{"compound": "ordered CuS0.5Se0.5", "space_group": "P3m1, No. 156", "system": "ε_biax = -1% in the (0001) plane", "method": "PET-OMat-S (machine-learned potential)", "strain energy [meV/atom]": 2.149, "average in-plane stress (tensile positive) [GPa]": -1.884}
{"compound": "PbSnO2", "space_group": "P4mm, No. 99", "method": "rev-vdW-DF2", "cell volume per atom [Å³/atom]": 19.0}
{"compound": "HfZrS2Se2", "space_group": "Pm", "system": "+2.4% uniaxial strain along [010], other dimensions held", "method": "PET-OMat-S+D3(BJ) (machine-learned potential)", "lowest ω_opt(Γ) (< 0 if imaginary) [1/cm]": 66.23}
{"compound": "ordered Ga0.5Al0.5Sb", "space_group": "P-4m2, No. 115", "method": "SevenNet-l3i5 (machine-learned potential)", "lowest ω_opt(Γ) (< 0 if imaginary) [1/cm]": 62.03}
{"compound": "HfTi2VO8", "space_group": "P2", "system": "-0.8% biaxial strain in the (010) plane", "method": "WC", "max. atomic spin moment m_s [μ_B]": 0.903}
{"compound": "YSc3Ni4Sb4", "space_group": "P-43m, No. 215", "system": "at p = 12 GPa", "method": "r²SCAN", "hole eff. mass (directional harmonic avg.) [m₀]": 0.315}
{"compound": "O1-LiTiS2", "method": "PBEsol", "enthalpy of formation [eV per atom]": -1.51}
{"compound": "ZnBiSbTe4", "system": "nanosheet", "method": "HSE06", "theoretical bandgap [eV]": 0.76}
{"compound": "Co4BC", "space_group": "I422, No. 97", "method": "PBEsol", "enthalpy of formation [eV per atom]": 0.05}
{"compound": "defect chalcopyrite CdGa2Se4", "system": "ε_biax = +1.5% in the (110) plane", "lab value": "unstrained CdGa2Se4 (I-4): volume 25.28 Å³/atom (diffraction)", "method": "PET-OMat-S (machine-learned potential)", "cell volume per atom [Å³/atom]": 27.7}
{"compound": "VGa3O6", "space_group": "R3, No. 146", "method": "PBE+U", "unit-cell parameter a [Å]": 5.096, "lattice parameter c [Å]": 13.73}
{"compound": "SrPbSn2O6", "space_group": "P4/mmm, No. 123", "method": "TPSS", "theoretical bandgap [eV]": 1.71}
{"compound": "Mg3Pd3As4", "space_group": "P-43m", "method": "PBEsol", "cell volume per atom [Å³/atom]": 20.8}
{"compound": "Al3PAs2", "space_group": "Imm2, No. 44", "system": "uniaxially strained by +2% along [010]", "method": "PBE0@PBE", "theoretical minimum direct band gap [eV]": 2.909}
{"compound": "CaNd2FeO6", "space_group": "R-3, No. 148", "method": "MACE-MPA-0 (machine-learned potential)", "elastic stiffness c44 [GPa]": 20.43}
{"compound": "Zr2S3Se", "system": "sheet", "method": "r²SCAN", "CBM depth below vacuum [eV]": 5.73}
{"compound": "TiTaSiGe", "space_group": "Pmm2", "system": "+1.6% biaxial strain in the (010) plane, other dimensions held", "method": "PET-OMAD-S (machine-learned potential)", "strain energy [meV/atom]": 7.064, "average in-plane stress (tensile positive) [GPa]": 4.413}
{"compound": "LiSbS2", "space_group": "R-3m, No. 166", "system": "uniaxially strained by +1% along [11-20]", "method": "PBE0@PBE", "theoretical minimum direct band gap [eV]": 2.002}
{"compound": "CuGaCl4", "space_group": "Cmmm, No. 65", "system": "at p = 4 GPa", "method": "HSE06", "theoretical minimum direct band gap [eV]": 1.754}
{"compound": "Sn3S2Se", "space_group": "P2/m", "method": "PBEsol", "cell volume per atom [Å³/atom]": 24.5}
{"compound": "MgZn2O3", "space_group": "Cm, No. 8", "system": "ε_biax = +2% in the (001) plane", "lab value": "MgZn2O3 (alloy, P63mc): band gap 3.99 eV (film, optical transmission)", "method": "LDA", "theoretical bandgap [eV]": 1.47}
{"compound": "TiWO5", "space_group": "I4mm, No. 107", "system": "at p = 8 GPa", "method": "vdW-DF-cx", "cell volume per atom [Å³/atom]": 16.4}
{"compound": "Rb3BrI2", "space_group": "P4/mmm, No. 123", "system": "at the lattice parameters of Cs3BrI2", "method": "LDA", "theoretical minimum direct band gap [eV]": 3.160}
{"compound": "cubic Hf3N4", "system": "ε_biax = +1% in the (111) plane", "lab value": "unstrained Hf3N4 (I-43d): volume 10.75 Å³/atom (diffraction)", "method": "PBE", "cell volume per atom [Å³/atom]": 10.9}